Simulation summary

optB88-vdW gives a neutral W antisite on the Mo site (site 1 of 2) in ordered W₀.₂₅Mo₀.₇₅Te₂ (space group No. 44) (24-atom cell, from the pure elements) (remark: doubtful: it includes the strain energy of another functional's geometry) a defect formation energy of 0.66 eV.
PBE+D3(BJ) predicts that ordered In₀.₅Ga₀.₅S₀.₂₅Se₀.₇₅ (space group No. 156) has a lattice constant a of 3.856 Å and a unit cell dimension c of 16.37 Å.
r²SCANh gives Cs2AuCuO2 (space group C2/m) a calculated Eg (direct) of 2.083 eV.
GGA-PBE gives CuHfZr (space group No. 12) (remark: doubtful: it includes the strain energy of another functional's geometry) a ΔHf of -0.07 eV per atom.
GGA-PBE gives orthorhombic GeNi (1 0 0) (space group No. 62) (8.1 Å film) (remark: doubtful) a density of states N(E) averaged over approximately EF ± 0.2 eV of 0.524 states/eV per atom.
GGA-PBE predicts that δ-AuSn (10-10) (space group No. 194) (3.8 Å film) has an avg. NN distance rNN of 2.796 Å, a vertical distance between the film's topmost and bottommost nuclei of 1.942 Å and a shortest nearest-neighbor distance of 2.796 Å.
GGA-PBE predicts that AgTi (space group No. 12) has a density of states N(E) averaged over approximately EF ± 0.4 eV of 1.073 states/eV per atom, a direction-averaged Drude plasma frequency of 3.713 eV, a direction-averaged resistivity scaling figure of merit (ρ0λ) of 11.74 10⁻¹⁶ Ω m² and a mixing energy relative to Ti and Ag in the P63/mmc structure of 77.41 meV per atom.
GGA-PBEsol gives B20 MnSi (0 0 1) (space group No. 198) (6.7 Å film) an avg. NN distance rNN of 2.324 Å, a vertical distance between the film's topmost and bottommost nuclei of 5.265 Å and a shortest nearest-neighbor distance of 2.304 Å.
MACE-MPA-0 (machine-learned potential) predicts that ordered Fe₃Zn₀.₅Hg₀.₅C (space group No. 225) has a bulk modulus K of 222 GPa.
revTPSS gives Bi-site Cd in Laves phase Bi₂Rb (25% Cd) (remark: doubtful) a density of states N(E) averaged over approximately EF ± 0.4 eV of 0.492 states/eV per atom.
GGA-PBEsol gives BCoRe (space group No. 62) an atomic volume of 9.7 Å³/atom. In the lab, it shows a volume of 9.94 Å³/atom (diffraction).
GGA-PBE predicts that ordered Na₀.₅Li₀.₅I₃O₈ (space group No. 81) has a calculated density of 4.407 g cm⁻³, an avg. NN distance rNN of 1.893 Å, a lattice constant a of 8.090 Å, a unit cell dimension c of 6.030 Å, an average distance between Na and its 4 nearest neighbours of 2.379 Å and an average distance between Li and its 4 nearest neighbours of 2.281 Å.